testibiopalladite (PdSbTe): theory against experiment

### Volume
| source | value | notes |
|---|---|---|
| PET-MAD-S 1.6 (machine-learned potential) | 24.08 Å³/atom | calculated |
| PET-OMat-S (machine-learned potential) | 24.36 Å³/atom | calculated |
| DFT (r2SCAN) | 24.06 Å³/atom | calculated |
| DFT-PBE | 24.4 Å³/atom | calculated |
| r2SCAN+rVV10 | 23.71 Å³/atom | calculated |
| the RPA on the volume (on r2SCAN's orbitals) | 23.56 Å³/atom | calculated |
| rev-vdW-DF2 | 24.04 Å³/atom | calculated |
| DFT-PBEsol | 23.21 Å³/atom | calculated |
| experiment | 23.27 Å³/atom | diffraction |

### Lattice constant a
| source | value | notes |
|---|---|---|
| DFT-PBE | 6.638 Å | calculated |
| DFT (r2SCAN) | 6.609 Å | calculated |
| experiment | 6.533 Å | - |
| experiment | 6.536 Å | diffraction |